DFT (PBEsol) gives CSi5 [Imm2] a mean atomic volume of 16.2 Å3/atom.

HSEsol predicts that BaAg2P4 (barium silver phosphide) [Fddd] has a theoretical energy gap of 0.31 eV.

AM05 predicts that Sr2Ag4AlPbGe2 [C2] has a theoretical energy gap of 0.00 eV.

PET-OMat-S+D3(BJ) (machine-learned potential) predicts that ordered HgS0.375Se0.625 [R3m] has a mean atomic volume of 28.1 Å3/atom.

PET-OMat-S (machine-learned potential) gives In5N2P2As [R3m] a mean atomic volume of 22.6 Å3/atom.

MACE-MPA-0 (machine-learned potential) predicts that Pt2AuCu [P4/mmm] has an elastic tensor component C44 of 64.50 GPa, a Poisson's ratio from the Hill-averaged bulk and shear moduli of 0.375, a polycrystalline P-wave velocity of 3.682 km/s, a shear sound speed (polycrystalline) of 1.648 km/s and a Debye characteristic temperature from elastic data of 222.8 K.

r2SCAN+D3(BJ) gives Sb4Se3 [Pnma] (at 2 GPa) (remark: without LO-TO splitting) a highest Γ-point phonon frequency of 220 1/cm.

DFT (PBEsol) gives In3As2Sb [P63mc] (remark: without LO-TO splitting) a highest Γ-point phonon frequency of 210 1/cm.

DFT (PBEsol) gives Ca3Ga2P4 (calcium gallium phosphide) [C2/c] a mean atomic volume of 21.7 Å3/atom.

HSE06 hybrid DFT predicts that In2Ga3P4Sb [Cm] has a highest Γ-point phonon frequency of the simulation cell of 367.6 1/cm and a mixing enthalpy with respect to Cm In5P4Sb and Cm Ga5P4Sb of 8.075 meV per atom.

WC gives Cs2SeCl4Br2 [I4/mmm] a CBM effective mass of 0.48 m₀.

HSE06 hybrid DFT gives Hf2CN4 [P-3m1] (+1% uniaxial strain along [0001]) a mean atomic volume of 12.2 Å3/atom.

HISS+SOC predicts that Na3H2At [I4/mmm] (-2% biaxial strain in the (001) plane) has a theoretical energy gap of 4.16 eV.

r2SCAN meta-GGA predicts that Zn4Se2STe [Pm] (remark: doubtful: it includes the strain energy of another functional's geometry) has a mixing enthalpy with respect to Pmm2 Zn4Se3Te and Pmm2 Zn4S3Te of 2.875 meV per atom.

vdW-DF-C09 predicts that ScAl2N3 (scandium aluminum nitride) [Imm2] has a theoretical E_g^dir of 2.524 eV.

rVV10 gives ordered Si0.5Ge0.125Sn0.375 [Pmm2] a mean atomic volume of 26.8 Å3/atom.

DFT (PBEsol) predicts that ScCuSnS3 (scandium copper tin sulfide) [Ama2] (remark: without LO-TO splitting) has a highest Γ-point phonon frequency of 305 1/cm.

PET-MAD-S 1.6 (machine-learned potential) gives WMoCSi [Pmm2] a bulk modulus B_0 of 261 GPa.

DFT (PBEsol) gives half-Heusler LiMgSb a mean atomic volume of 24.0 Å3/atom.

mBJ predicts that B2AsP [P3m1] (3 + 3 superlattice) has a theoretical energy gap of 1.62 eV.

MS2 predicts that kyawthuite (SbBiO4) has a theoretical E_g^dir of 2.731 eV.

r2SCAN meta-GGA predicts that Al3InPAsSb2 [Amm2] has an E_form of -0.38 eV/atom.

MS-PBEl predicts that Zr2N (zirconium nitride) [I4_1/amd] has a mean atomic volume of 16.4 Å3/atom.

GW (G₀W₀@PBE) gives fluorite-type SrCl2 (-4.5% biaxial strain in the (001) plane) a theoretical E_g^dir of 7.654 eV. In experiments on unstrained SrCl2 (Fm-3m), the band gap is 7.5 eV (Cl K and L2).